Calculated properties

orthorhombic Cd6S5Se (Pmmm), substitutional iodine impurity at the sulfur site (site 3 of 3), sublattice concentration 1/20
functional: r2SCAN
unit cell dimension a: 3.909 Å
lattice parameter b: 5.532 Å
c lattice constant: 11.73 Å
doped-site bond distance d_avg, averaged over the 6 nearest neighbours: 3.011 Å
lattice volume change on a per-atom basis: 1.983 %

monoclinic ordered InSe0.75S0.25 (P2/m), sheet, 2 monolayers
functional: LDA
reciprocal of the direction-averaged inverse hole effective mass: 3.324 m₀

Zr5Ru4Ni (P4/mmm)
functional: r2SCAN+rVV10
remark: doubtful: it includes the strain energy of another functional's geometry
formation energy from the elements: -0.63 eV atom⁻¹

orthorhombic Y-Pd-Ga compound YPd2Ga(001) surface (Pnma), 8.3 Å thick film
functional: WC
calculated band gap: 0.00 eV

HfTiNbSn (P4mm), (110) surface, 7.4 Å film
functional: PBEsol
vacuum work function: 4.40 eV

orthorhombic In5GaAs4Sb2 (Pmm2), neutral indium vacancy defect (site 4 of 5), 24-site supercell, all Δμ = 0 relative to the elemental phases
functional: SevenNet-l3i5 (machine-learned potential)
formation energy E_f: 1.50 eV

orthorhombic SrO2 (strontium oxide) (Immm), (001)-oriented surface, 9.7 Å thick film
functional: r2SCAN
conduction band minimum below the vacuum level: 1.23 eV

Ru5RhPt2 (P3m1), (11-20) surface, 6.8 Å film
functional: r2SCAN+SOC
near-Fermi-level density of states (DOS, window half-width ≈ 0.2 eV): 1.272 states/eV per atom

rhombohedral Al6BP7 (R3m), substitutional arsenic impurity at the phosphorus site (site 4 of 7), sublattice concentration 1/21
functional: BEEF-vdW
remark: doubtful: it includes the strain energy of another functional's geometry
substitutional energy: 0.50 eV

tetragonal Ru-Co-Cu-Al compound Ru2CoCuAl2 (P4/mmm)
functional: r2SCAN
formation energy from the elements: -0.24 eV atom⁻¹

Ti2SiMoC4 (P3m1), neutral Ti vacancy (site 2 of 4), 48-atom cell
functional: r2SCAN
average nearest-neighbor outward relaxation at the defect site: 0.224 Å
displacement d_max of the most displaced host atom: 0.425 Å

orthorhombic Ta-Sn compound TaSn2(010) surface (Fddd), 7.3 Å thick film
functional: PET-OMAD-S (machine-learned potential)
E_surf: 1.36 J/m2

hexagonal Hf4SnAsN2 (P-6m2), substitutional zirconium impurity at the hafnium site (site 2 of 2), sublattice concentration 1/16
functional: PBEsol
remark: doubtful
near-Fermi-level density of states (DOS, window half-width ≈ 0.4 eV): 0.375 states/eV per atom

rhombohedral Fe-Ir-Pd compound FeIr2Pd (R-3m)
functional: SevenNet-l3i5 (machine-learned potential)
shear modulus (VRH average): 83.86 GPa
E_Hill: 227.0 GPa
c11: 484.8 GPa
c12: 240.4 GPa
c13: 151.2 GPa
c33: 339.6 GPa

V-Cu-Al compound VCuAl, (001) film, ca. 8 Å thick
functional: WC
near-Fermi-level density of states (DOS, window half-width ≈ 0.2 eV): 0.591 states/eV per atom

Ru3CoNiAl5 (P4mm)
functional: r2SCAN
unit cell dimension a: 2.954 Å
c lattice constant: 14.48 Å

monoclinic ordered Hf0.875Ti0.125C (C2/m), neutral carbon vacancy defect (site 3 of 3), calculated in a cell of 32 atoms
functional: LDA
near-Fermi-level density of states (DOS, window half-width ≈ 0.4 eV): 0.179 states/eV per atom

Ca2Pd2TeSeO12 (C2)
functional: PBEsol
volume: 12.5 Å3/atom

monoclinic InAl5N5P (Cm), neutral nitrogen vacancy defect (site 2 of 5), 36-site supercell, all Δμ = 0 relative to the elemental phases
functional: PBEsol
formation energy E_f: 4.47 eV

monoclinic TaMoReSe6 (tantalum molybdenum rhenium selenide) (Cm), sheet, number of layers: 1
functional: optB88-vdW
formation energy from the elements: -0.55 eV atom⁻¹

cubic CaAuBi
functional: r2SCAN
unit cell dimension a: 6.908 Å
experiment: a = 6.851 Å (diffraction)

monoclinic Bi3TeSe3(010) surface (P21/m), 4.0 Å thick film
functional: HISS
calculated band gap: 0.00 eV

ScHfSn (P4/nmm), (100) surface, 12.5 Å film
functional: HISS
calculated band gap: 0.00 eV

Sr3CoC3N3 (P63/m), (0001) surface, 8.0 Å film
functional: HSE06
calculated lowest direct bandgap: 0.936 eV

Hf6VAs2 (P-62m), (10-10) surface, 12.7 Å film
functional: r2SCAN
mean distance to the closest neighbouring atom: 2.732 Å
film thickness measured between the outermost atomic centers: 11.11 Å
closest atom–atom distance: 2.621 Å

rhombohedral Mn-Fe compound MnFe4 (R-3m), substitutional zinc impurity at the manganese site, sublattice concentration 1/7
functional: HISS
near-Fermi-level density of states (DOS, window half-width ≈ 0.4 eV): 0.286 states/eV per atom
DOS spin polarization near E_F: -36.22 %
total magnetization of the cell: 99.77 μ_B
maximum site-projected spin moment: 3.769 μ_B

Ag3Zn2F8 (C2/m), (110) surface, 11.1 Å film
functional: WC
E_vac − E_VBM: 7.04 eV

hcp Ba(10-10) surface, 3.8 Å thick film
functional: HSE03
near-Fermi-level density of states (DOS, window half-width ≈ 0.2 eV): 2.378 states/eV per atom

tetragonal Ru-Co-Ni-Al compound Ru2CoNiAl4(100) surface (I4/mmm), 10.4 Å thick film
functional: SevenNet-l3i5 (machine-learned potential)
E_surf: 1.94 J/m2

tetragonal La-Au-Al compound La2AuAl7 (P4mm)
functional: r2SCAN+SOC
near-Fermi-level density of states (DOS, window half-width ≈ 0.4 eV): 0.347 states/eV per atom

Zr-Pt-Zn-Al compound Zr3Pt3ZnAl2, (010) film, thickness ≈ 12 Å, indexed as {10-10} in the underlying hexagonal cell, Ni substituted for the outermost Pt
functional: PBEsol
mean distance to the closest neighbouring atom: 2.587 Å
out-of-plane distance between the outermost atoms: 10.40 Å
nearest-neighbour separation between a substitutional atom and the host film: 2.486 Å

monoclinic Hf3Ta4NbC8 (hafnium tantalum niobium carbide) (P2/m), substitutional bismuth impurity at the tantalum site (site 1 of 3), sublattice concentration 1/8
functional: PBEsol
substitutional energy: 7.70 eV